First-principles data

We ran HSE06+D3 on 4H-stannic sulfide (P6_3mc) and found that its calculated band gap is 2.00 eV. In the lab, SnS2 (P63mc) shows a band gap of 2.22 eV (4-layer polytype, optical absorption).
We ran the study of doping limits (r2SCAN, against HSE06's band edges) on KTlO2 (R-3m) and found that its p-type doping limit above the valence-band top is 0.93 eV and its n-type doping limit below the conduction-band bottom is -0.92 eV.
We ran r²SCAN on the NiFeNb2Si2 (011) surface (Pmc2_1) and found that its surface energy is 2.68 J/m².
We ran GGA-PBEsol on WTa2S6 (P6_3/mcm) and found that its bulk modulus is 44 GPa.